Simulation summary

According to Ziman's formula (on r²SCAN's electron-phonon coupling, with PBEsol's spin-orbit correction), B4Hf3Se (P-6m2, hexagonal) (spin-orbit: if heavy) has a temperature coefficient of the phonon-limited resistivity at room temperature (r2SCAN, with any spin-orbit correction) of 0.446 % per K.
At the r²SCAN+rVV10 with the gap of HSE06, with independent particles level, AsRuSb (Pmn21, orthorhombic) shows a k (film, λ = 365 nm) of 2.29 and an index of refraction of the film at 365 nm of 4.92.
According to r²SCAN's bands fitted to HSE06's (with spin-orbit coupling), In2Se3 (Cc, monoclinic) (temperature: 600, bands: hse06, carriers: electrons, doping: 19) has an input bandgap (HSE06+SOC) of 1.36 eV.
At the PBEsol+U level, Mn2O6Ti (C2/m, monoclinic) (remark: without LO-TO splitting) shows an ω_max(Γ) of 783 cm^-1.
At the r2SCAN level, B11Be5FLa4O27 (P1, triclinic) shows a K_0 of 165 GPa.
According to r2SCAN, Bi2Te (P-3m1, trigonal) has a total magnetic moment per atom of 0.00 μB/atom.
According to r2SCAN, half-Heusler IrSnTi has a K_0 of 158 GPa.
According to r2SCAN, La2Zn17 (R-3m, rhombohedral) has a crystal density of 7.44 g/cm³, a ΔE vs. competing phases of -2 meV atom⁻¹, an E_coh per atom of 2.02 eV per atom and a density of states at the Fermi level of 0.21 per eV per atom.
At the HSE06 level, Mn2N3OTaZn (Cm, monoclinic) shows a ΔH_f of -0.99 eV per atom.
According to DD-RSH-CAM with spin-orbit coupling, Hg2GeSe4 (I-4) has a calculated VBM–CBM gap of 1.30 eV. As measured, it has an optical gap of 1.17 eV (at an unstated temperature, by diffuse reflectance).
At the r2SCAN level, pyrochlore Gd2O7Zr2 shows a crystal density of 6.85 g/cm³, a ΔE vs. competing phases of 19 meV atom⁻¹ and an E_coh per atom of 7.32 eV per atom.
At the HSEsol level, BiSe2Tl (R-3m, rhombohedral) shows a ΔH_f of -0.45 eV per atom.
At the Boltzmann equation in the hybrid HSE06 level, GeO4Ti (Cmmm, orthorhombic) (temperature: 300) shows an average κ_L at room temperature (HSE06, BTE) of 18.65 W/(m K), a phonon thermal conductivity κ_ph at room temperature in the direction of poorest heat conduction, calculated with HSE06 of 13.6 W/(m K), a max-to-min anisotropy ratio of the phonon thermal conductivity at room temperature from HSE06 BTE calculations of 1.99, an avg. phonon linewidth/frequency (300 K, BTE, HSE06) of 2.46 % and a coherence fraction κ_C/κ_L at room temperature (HSE06, BTE) of 2.67 %.
According to r2SCAN, La6O26Sr21 (Immm, orthorhombic) has a lowest of the three principal plasma energies of 1.81 eV, an ω_p,mid/ω_p,max (principal values) of 0.90, a solar-weighted absorptance of a planar surface of 68 %, a luminous transmittance in daylight (200 nm film) of 10 %, a negative of the ratio of the real to the imaginary part of the permittivity at 555 nm of 0.00 and a reflectance R at λ = 555 nm of 7 %.
At the r2SCAN level, C2LiN4Na3 (R-3, rhombohedral) shows a ΔH_f of -0.58 eV per atom.
According to r2SCAN, the (001) surface of HfZrO (P21/c) has a work function of 3.21 eV.
At the a learned potential, on a structure that the potential relaxed and DFT didn't level, Co2SiY (Pnma, orthorhombic) shows a mean atomic volume of the structure optimised with a machine-learned potential and not with DFT of 14.85 Å3/atom, a MLIP formation energy (MLIP-relaxed structure, no DFT relaxation) of -0.494 eV per atom and a MLIP energy above competing phases (MLIP-relaxed structure, no DFT relaxation) of 101 meV atom⁻¹.
According to r²SCAN+rVV10 with independent particles and HSE06's gap, Rb2Te2 (P-62m) has a spread in the absorption edge across light polarizations of 0.50 eV, an independent-particle electronic dielectric constant of 4.31, a theoretical maximum solar cell efficiency for a film 500 nm thick of 4.4 % and a linear absorption coefficient at a wavelength of 589 nm of 0.29 per μm.
At the r2SCAN level, half-Heusler AsLiZn shows a ΔH_f of -0.63 eV per atom.
According to HSE06, Mg6Cd2SeS7 (P3m1) (temperature: 300) has a lattice thermal conductivity along the c axis at room temperature (BTE, HSE06) of 2.76 W/(m K).
According to LDA, Rb3Au3Zn4 (P-3m1) has a ΔH_f of -0.15 eV per atom.
According to isotropic Eliashberg theory in r²SCAN, Ac2Rh3PdGe4 (P-4m2) has a superconducting T_c within the isotropic approximation to Eliashberg theory of 3.7 K.
According to PBEsol, a hexagonal CW(20-21) slab has an E_surf of 4.07 J/m^2. Measurements on CW (P-6m2) find a mean surface energy of 2.8 J/m².
According to r2SCAN, Pd2PtZr (P4/mmm, tetragonal) has a ΔH_f of -0.94 eV per atom.